Computed values

At the rSCAN level, ordered PbZr0.5Ti0.5O3 (space group No. 38) shows a calculated E_g^dir of 2.691 eV.
According to SevenNet-0 (machine-learned potential), cubic perovskite CaNbO3 (space group Pm-3m) has a minimum optical phonon frequency ω_min at the Γ point (imaginary modes negative) of -95.27 cm⁻¹.
In experiments on unstrained CdTe (F-43m), the volume is 34.01 Å³/atom (diffraction). According to DFT-r2SCAN, zinc-blende CdTe (space group No. 216) (-1% biaxial strain in the (111) plane) has a mean atomic volume of 35 Å³ per atom.
Measurements on SnO2 (P42/mnm) find a volume of 11.91 Å³/atom (diffraction). At the DFT (LDA) level, α-PbO2-type SnO2 (remark: doubtful) shows a mean atomic volume of 12 Å³ per atom.
At the PET-OMat-S (machine-learned potential) level, Fe3CrO6 (space group No. 146) shows a minimum optical phonon frequency ω_min at the Γ point (imaginary modes negative) of 177.1 cm⁻¹.
According to PW91, Lu4Se3S (space group Pm-3m) has a mean atomic volume of 22 Å³ per atom.
According to DFT-PBEsol, HgMnNi2 (space group No. 225) has a mean atomic volume of 13 Å³ per atom.
At the DFT-r2SCAN level, L12 Ni3Fe (space group No. 221) (remark: without LO-TO splitting) shows a highest-frequency Γ mode without LO–TO splitting of 289 cm⁻¹.
At the vdW-DF-cx level, a free-standing 2D crystal of Fe2PCl shows a D(E) averaged from about 0.2 eV below to about 0.2 eV above E_F of 0.772 states/eV per atom, an electron spin polarization in an energy window around E_F of -6.36 % and a largest local spin magnetic moment μ_spin of 2.145 μ_B.
At the DFT-PBEsol level, Zn3PSb (space group No. 25) (+2.4% biaxial strain in the (001) plane, other dimensions held) shows a mean nearest-neighbour distance of 2.532 Å, a minimum first-shell distance around Sb of 2.697 Å and a longest Sb bond length in the first coordination shell of 2.741 Å.
According to DFT-PBEsol, Sn3ZrHf2N8 (space group No. 1) (remark: doubtful) has a ΔH_f of -0.6 eV/atom.
At the SevenNet-0+D3(BJ) (machine-learned potential) level, PtSnHfSe6 (space group No. 156) (-1% uniaxial strain along [1-100]) shows a mean atomic volume of 23 Å³ per atom.
At the GW (G0W0@PBE) level, GeSi2O6 (space group No. 5) shows a calculated E_g^dir of 8.104 eV.
At the DFT (LDA) level, a free-standing 2D crystal of NbSSe (-3% biaxial strain in its plane) (remark: doubtful) shows an E_vac − E_F of 5.7 eV.
According to r2SCAN+rVV10, Ta2LaYO8 (space group No. 5) has a calculated E_g^dir of 4.639 eV.
At the DFT-PBEsol level, HfC (space group No. 186) shows a mean atomic volume of 14 Å³ per atom.
According to PET-OMat-S (machine-learned potential), Ni12PdCoMn2 (space group No. 139) (remark: without LO-TO splitting) has a highest-frequency Γ mode without LO–TO splitting of 290 cm⁻¹.
According to DFT-PBEsol, a sheet of Sn2GeMgO4 (-0.8% uniaxial strain along a shortest lattice vector) has an a-axis lattice constant of 3.973 Å, a b of 7.120 Å, a mean nearest-neighbour distance of 2.027 Å, a distance between the outermost atomic planes of 2.359 Å, a minimum first-shell distance around Ge of 2.009 Å and a longest Ge bond length in the first coordination shell of 2.144 Å.
At the PET-MAD-S 1.6 (machine-learned potential) level, LuNaSe2 (space group No. 166) shows a minimum optical phonon frequency ω_min at the Γ point (imaginary modes negative) of 112.9 cm⁻¹.
At the DFT (LDA) level, MnCd2O4 (space group No. 69) shows a magnetization M of 0.0 μ_B/atom.
When HfSiO4 (I41/amd) is measured, the highest zone-centre phonon is 1018 cm⁻¹ (Raman spectroscopy). According to DFT-PBE, HfSiO4 (space group No. 216) (remark: without LO-TO splitting) has a highest-frequency Γ mode without LO–TO splitting of 1056 cm⁻¹.
At the revPBE level, PtNiGeSi (space group No. 31) shows a ΔH_f of -0.4 eV/atom.
According to DFT-PBE, YAgOS (space group No. 25) (on the lattice of KYOS) has a calculated E_gap of 0.2 eV.
At the DFT-r2SCAN level, WAg (space group Pmma) shows a ΔH_f of 0.7 eV/atom.
According to MACE-MPA-0 (machine-learned potential), HfWO4 (space group No. 13) (remark: doubtful: it relaxed to a cell whose proportions differ from the given one's by over 8%) has a bulk modulus B of 172 GPa.
At the DFT-PBEsol level, SnCd3Se3Te (space group No. 156) shows a direction-averaged hole mass m_h (harmonic mean) of 0.419 mₑ.
At the DFT-PBE level, a free-standing 2D crystal of ordered HfS1.5Se0.5 (+3% uniaxial strain in its plane, at right angles to a shortest lattice vector) shows a minimum optical phonon frequency ω_min at the Γ point (imaginary modes negative) of 49.17 cm⁻¹.
According to PET-OMat-S (machine-learned potential), Ag3Zn (space group No. 65) has a Hill shear modulus of 22.46 GPa, a Young's modulus (Voigt–Reuss–Hill average) of 62.01 GPa, a Poisson's ratio from the Hill-averaged bulk and shear moduli of 0.380, a polycrystalline longitudinal sound velocity of 3.512 km/s, a speed of sound (shear waves, polycrystal) of 1.543 km/s and a Debye temperature derived from elastic moduli of 201.3 K.
At the PET-MAD-S 1.6+D3(BJ) (machine-learned potential) level, Al2InN3 (space group No. 156) (-1% uniaxial strain along [1-100]) shows a mean atomic volume of 12 Å³ per atom.
As measured, AlLaO3 (perovskite, R-3c) has a band gap of 5.6 eV. According to DFT-PBE, cubic AlLaO3 has a calculated E_gap of 3.3 eV.
At the DFT-r2SCAN level, α-CsSb (space group P212121) shows a ΔH_f of -0.6 eV/atom.
At the DFT-PBEsol level, In5Hg (space group No. 187) shows a mean atomic volume of 25 Å³ per atom.